Calculated properties

Calculations on InBNP (P3m1) (12 GPa) with PBE+D3 yield a computed band gap of 0.00 eV. With DFT-PBE, we obtain for GeSi3 (R3) a computed band gap of 0.45 eV. Calculations on copper gallium tungsten oxide (CuGaW2O8) (P2) ((001) biaxial strain, ε∥ = +3%, ε⊥ = 0) with DFT-PBE yield a computed band gap of 0.55 eV. With hybrid DFT (HSE06), we obtain for a free-standing 2D crystal of SbAlSe2Te a computed band gap of 1.12 eV. With AM05, we obtain for SnSi2O6 (C2) a computed band gap of 3.09 eV. Calculations on indium gallium aluminum phosphide (InGaAlP3) (Imm2) with revPBE yield a computed band gap of 1.34 eV. With DFT-PBE, we obtain for the Ru-Ir-Ni compound RuIrNi (P3m1) a computed band gap of 0.00 eV. Calculations on tungsten titanium oxide (WTi3O8) (C222) ((010) biaxial strain, ε∥ = +3%, ε⊥ = 0) with DFT-PBEsol yield a computed band gap of 0.00 eV. Calculations on sphalerite (zinc monosulfide) with hybrid DFT (HSE06) yield a computed band gap of 3.48 eV. In experiments on it, the band gap is 3.7 eV (295 K, optical transmission). With HSE06@PBE, we obtain for M'-type lutetium orthotantalate a computed band gap of 6.05 eV. With GW (G₀W₀@PBE), we obtain for TiSnS4 (P-3m1) (-0.8% biaxial strain in the (0001) plane) a computed band gap of 1.13 eV. With HSE06@PBE, we obtain for a sheet of InTe a computed band gap of 1.96 eV. With DFT-PBEsol, we obtain for niobium titanium oxide (NbTi3O8) (C2/m) a computed band gap of 0.00 eV. Calculations on the K-Rb-Au compound KRbAu2 (Fm-3m) ((001) biaxial strain, ε∥ = -2.4%, ε⊥ = 0) with DFT-PBE yield a computed band gap of 0.00 eV. Calculations on Pb2CaI6 (P3m1) (+1.5% biaxial strain in the (0001) plane) with PBE+D3(BJ) yield a computed band gap of 2.29 eV. Calculations on zirconium tantalum niobium nitride (ZrTaNbN3) (C2/c) with DFT-PBE yield a computed band gap of 0.00 eV.